First-principles data

According to LDA, rhombohedral Al2NP [R3m, no. 160] (biaxially strained by +1.5% in the (0001) plane) has a mean atomic volume of 15.0 Å^3/atom.

According to PBEsol, trigonal Pb2HgS2Te [P3m1, no. 156] has a mean atomic volume of 30.0 Å^3/atom.

According to SevenNet-l3i5 (machine-learned potential), rock-salt SnTe [Fm-3m] has a mean atomic volume of 33.0 Å^3/atom. In experiments on it, the volume is 31.45 Å³/atom (diffraction).

At the rev-vdW-DF2 level, orthorhombic ZrSnSe4 (zirconium tin selenide) [Cmmm, no. 65] (at 6 gigapascals) shows a mean atomic volume of 25.6 Å^3/atom.

According to PBEsol, monoclinic La2GeSiO7 [Cm, no. 8] has a mean atomic volume of 15.2 Å^3/atom.

According to GFN1-xTB (tight binding), In5GaN6 [P3m1] (-0.5% uniaxial strain along [0001]) has a mean atomic volume of 16.5 Å^3/atom.

At the PBE level, rhombohedral Mn3SO6 [R-3, no. 148] (remark: not the ground state) shows a mean atomic volume of 10.8 Å^3/atom.

At the MACE-MPA-0 (machine-learned potential) level, CaHf2Pb2 [P4/nmm] shows a mean atomic volume of 28.4 Å^3/atom.

At the PBEsol level, cubic CaTi2SnO6 (calcium titanium tin oxide) [Fm-3m, no. 225] shows a mean atomic volume of 11.6 Å^3/atom.

According to r²SCAN+D3(BJ), fcc La [Fm-3m, no. 225] has a mean atomic volume of 35.4 Å^3/atom. Experiment gives La (Fm-3m) a volume of 37.13 Å³/atom (diffraction).

At the PBEsol level, tetragonal intermetallic Al2Cu [I4/mcm, no. 140] (at 9 gigapascals) shows a mean atomic volume of 13.5 Å^3/atom. Measurements on Al2Cu (I4/mcm) at ambient pressure find a volume of 14.96 Å³/atom (diffraction).

At the SevenNet-0+D3(BJ) (machine-learned potential) level, InGaTe2 [P-6m2] shows a mean atomic volume of 32.4 Å^3/atom.

At the revPBE level, orthorhombic intermetallic LaPdIn2 [Cmmm, no. 65] shows a mean atomic volume of 26.2 Å^3/atom. In experiments on LaPdIn2 (Cmcm), the volume is 23.24 Å³/atom (diffraction).

At the PBE+D3(BJ) level, orthorhombic TiH2Br2 [Cmmm, no. 65] shows a mean atomic volume of 22.1 Å^3/atom.

At the PET-OMAD-S (machine-learned potential) level, TiWN2 [P-6m2] shows a mean atomic volume of 9.6 Å^3/atom.

According to r²SCAN+D3(BJ), tetragonal BaSrTi2O6 (barium strontium titanium oxide) [P4/mmm, no. 123] (under uniaxial strain of -0.5% in the [001] direction) has a mean atomic volume of 12.2 Å^3/atom.